First-principles data

We ran LDA on a two-dimensional structure of rhombohedral bismuth iodide (1L) and found that its theoretical electronic band gap is 2.45 eV. Experimentally, BiI3 (6-layer polytype, R-3) has a band gap of 2.8 eV (film, 1 layer, scanning tunnelling spectroscopy).
We ran HSE06@PBE on a two-dimensional structure of Hg3AsSe4I [P6_3mc] (1L) and found that its theoretical electronic band gap is 2.64 eV. In the lab, bulk Hg3AsSe4I (P63mc) shows a band gap of 2.13 eV (optical absorption).
We ran r²SCAN on wurtzite tin carbide(10-10) surface (15.4 Å slab, dangling bonds saturated with H) and found that its theoretical electronic band gap is 1.77 eV.
When ordered Zn0.75Cd0.25Te [P-43m] is calculated with PBEsol, the theoretical electronic band gap is 1.01 eV.
We ran LDA on AgCuNiSn(110) surface [F-43m] (8.9 Å thick film) and found that its theoretical electronic band gap is 0.00 eV.
When a two-dimensional structure of ordered Mo0.5W0.5S2 [C2/m] (number of layers: 2) is calculated with HSE06, the theoretical electronic band gap is 1.81 eV. In the lab, Mo0.5W0.5S2 (alloy, P63/mmc) shows a band gap of 2.2 eV (1 layer, 300 K, scanning tunnelling spectroscopy).
When ordered InP0.75As0.25 [Amm2] is calculated with PBEsol, the theoretical electronic band gap is 0.30 eV.
We ran HSE06 on FeTaO4 [Cmcm] (remark: doubtful: the step to a band edge, which was taken from another method's bands, may not hold here) and found that its theoretical electronic band gap is 2.86 eV.